Simulation summary

Cu3Mn2O4F2 (space group No. 12); r2SCAN+rVV10; maximum on-site magnetic moment: 3.77 μ_B; saturation magnetization: 0.65 T; magnitude of the spin polarization at the Fermi level: 100 %; energy change from FM to the most stable non-FM ordering: 82 meV per magnetic atom
Ba2Cu3O4Cl2 (space group No. 139); HSE; maximum on-site magnetic moment: 0.72 μ_B; saturation magnetization: 0.05 T; energy change from FM to the most stable non-FM ordering: -107 meV per magnetic atom; vs observed: ordered moment 0.58 μB (for Cu, 5 K, neutron powder diffraction)
K2CS3·2H2O (space group No. 1); G0W0@HSE06; smallest direct quasiparticle gap from G0W0 on top of HSE06: 4.48 eV; excess of the smallest direct quasiparticle bandgap over the fundamental one in one-shot GW from HSE06: 0.02 eV
CdMn3O6 (space group No. 146); r2SCAN+U; volume per atom: 10.8 Å³ per atom
LiBO2 (lithium metaborate) (space group No. 26); r²SCAN; volume per atom: 7.2 Å³ per atom; vs observed: LiBO2 (P21/c): volume 9.26 Å³/atom (diffraction)
B2 GdCd; r²SCAN; theoretical bandgap energy: 0.00 eV
Na3CrF6 (sodium hexafluorochromate(III)) (space group No. 14); GGA-PBE; maximum on-site magnetic moment: 2.37 μ_B; saturation magnetization: 0.27 T; energy change from FM to the most stable non-FM ordering: 0.0 meV per magnetic atom
K3Mg2Ti2F13 (space group No. 71); r2SCAN+U; volume per atom: 14.4 Å³ per atom